Calculated properties

Formula; Functional; Remark; Length of lattice vector a [Å]; Crystallographic density Dx [g/cc]; ⟨dNN⟩ [Å]; Closest atom–atom distance [Å]; measured
AuCu3-type UPb₃; GGA-PBEsol; not the ground state; 4.738; 13.42; 3.350; 3.350; a = 4.792 Å, density = 12.98 g/cm³ (AuCu3 type, calculated from X-ray lattice constant)